First-principles data

* rock-salt GaTe [Fm-3m]: PBE (remark: doubtful: it includes the strain energy of another functional's geometry) ΔE relative to P63/mmc 139.1 meV per atom
* GaAlN2 [P3m1], (0001)-plane biaxial strain: -0.8%: PBE volume 11.1 A^3/atom
* La4Bi2O3 [P-6m2]: PBE calculated density 7.250 g/cm³, mean nearest-neighbor separation 2.625 angstrom, a-axis lattice constant 7.601 angstrom, unit cell dimension c 4.676 angstrom, mean Bi-site bond distance (CN = 6) 3.207 angstrom
* W2Mo2SSe7 [P3m1], (0001)-plane biaxial strain: -2.4%: PET-OMAD-S+D3(BJ) (machine-learned potential) E_strained − E_unstrained 17.39 meV per atom, avg. in-plane stress (+ = tension) -6.530 GPa
* InGaAlSb3 [Imm2]: PET-OMat-S (machine-learned potential) bulk elastic modulus 42 GPa
* Sc2InAl2N5 [I4/mmm], under uniaxial strain of -2% in the [001] direction: MACE-MPA-0+D3(BJ) (machine-learned potential) E_strained − E_unstrained 4.766 meV per atom, uniaxial tensile stress (negative in compression) -7.507 GPa
* In2TeSe, 2D slab, biaxial in-plane strain ε = -3%: PBEsol mean nearest-neighbor separation 2.710 angstrom, thickness t measured between outermost atomic centres 5.573 angstrom, shortest Te–neighbor distance in the first coordination shell 2.783 angstrom, longest center-to-vertex distance in the Te coordination polyhedron 2.783 angstrom
* Ti7CrN8 [P-3m1]: PBEsol volume 9.4 A^3/atom
* Al4P3As [Amm2], biaxially strained by -3.6% in the (001) plane, cell otherwise fixed: GFN1-xTB (tight binding) (remark: without LO-TO splitting) highest Γ-point phonon frequency 438 cm^-1
* 6H-SiC [P63mc], relaxed from P63mc polymorph 2: GFN1-xTB (tight binding) longitudinal wave velocity of the polycrystalline aggregate 11.43 km/s, transverse wave speed c_T in a polycrystalline solid 6.782 km/s, elastic Debye temperature θ_D 996.9 K [lab value: longitudinal speed of sound = 13300 m/s (6H, 300 K, ultrasonic resonance), Debye temperature = 1200 K (6H, 300 K); SiC (phase not stated): transverse speed of sound = 7.6 km/s (macroscopically isotropic)]
* CaHfLi2Sn4 [P4/mmm]: rev-vdW-DF2 (remark: without LO-TO splitting) highest Γ-point phonon frequency 285 cm^-1
* AgInTe2 [P-4m2]: PET-MAD-S 1.6 (machine-learned potential) bulk elastic modulus 41 GPa [lab value: AgInTe2 (chalcopyrite, I-42d): bulk modulus = 29.6 GPa]
* orthorhombic NaO4Cl [Cmcm]: PBEsol a-axis lattice constant 7.122 angstrom, cell parameter along the b axis 6.452 angstrom, unit cell dimension c 7.148 angstrom, calculated density 2.476 g/cm³, mean nearest-neighbor separation 1.617 angstrom [lab value: a = 7.085, b = 6.526, c = 7.048 Å (diffraction, on the paper's own axes), density = 2.499 g/cm³]
* In5P3As2 [Cm], under uniaxial strain of -2.4% in the [010] direction: GFN1-xTB (tight binding) volume 26.9 A^3/atom
* Ti3C2Ge [P63/mmc]: WC density of states N(E) averaged over approximately E_F ± 0.4 eV 0.305 states/eV per atom
* Al3InN4 [Cm], -0.75% uniaxial strain along [010]: r2SCAN CBM effective mass 0.26 m₀
* Ca2ScNbO6 [P4/mmm], in the Pb2ScNbO6 lattice: PBEsol calculated E_gap 1.45 eV
* Hg4S2TeSe [P-4m2]: CHGNet 0.3.0 (machine-learned potential) volume 30.1 A^3/atom
* Hf2ZrTi2N5 [Imm2]: PET-OMAD-S (machine-learned potential) lowest zone-center optical phonon frequency (negative if imaginary) 124.2 cm^-1
* Pb2FeBiO6 [Fm-3m], at 5 GPa: PW91 (remark: not the ground state) volume 13.5 A^3/atom
* CaCrSi [P63/mmc]: PBE formation energy -0.01 eV/atom
* HfTi3O8 [Immm], -1% uniaxial strain along [010]: GFN1-xTB (tight binding) calculated E_gap 1.45 eV
* K3CrF7 [P4/mbm]: r2SCAN highest spin magnetic moment among all atomic sites 1.950 μB
* BiSb3Se3Te3, 2D slab: r2SCAN CBM depth below vacuum 4.60 eV